Calculated properties

Compound  Symmetry  Case  experimental value  Method  Magnetic moment [μB/atom]
BaMnPBi  I-4m2  lattice parameters set to BaMnPSb values  -  TPSS  0.0
PdNi3  P4/mmm  -3.6% uniaxial deformation along [110], cell otherwise fixed  unstrained Ni0.75Pd0.25 (alloy, Fm-3m): saturation moment per atom = 0.59 μB  AM05  0.5
1T-MnTe2  P-3m1  -  -  rev-vdW-DF2  0.9
Cu2MnGaTe4  I-4  -1.6% equibiaxial strain in (001)  -  PBEsol  0.5
monoclinic MnSb2S4  C2/m  under biaxial strain of +1.5% in the (001) plane, other dimensions fixed  -  HSEsol  0.7
AuFeOTe  Cmme  -  -  PBEsol  0.0
Mn3Co6Ga2Ge  P-3m1  -  -  PBE  1.1
LiCo6N4  P-6m2  -  -  PBE  0.3
CdCr2S4 thiospinel  -  -0.5% equibiaxial strain in (001)  unstrained CdCr2S4 (Fd-3m): saturation moment per atom = 0.8571 μB  r²SCAN  0.9
CoPtPdNi  Cmmm  -  -  AM05  0.8
BaSrCrBiS6  F-43m  -  -  PBE  0.2
oxyvanite (V3O5)  -  -  -  PBEsol  0.6
PbFeO2  P4/mmm  -  -  PBEsol  0.8
HfMnO2S2  Cmmm  at 16 GPa  -  PBE  0.5
GdIrGe  Pnma  -  -  PBE+U  0.0
Co2Ni2SiGe  P3m1  -  -  MS2  0.4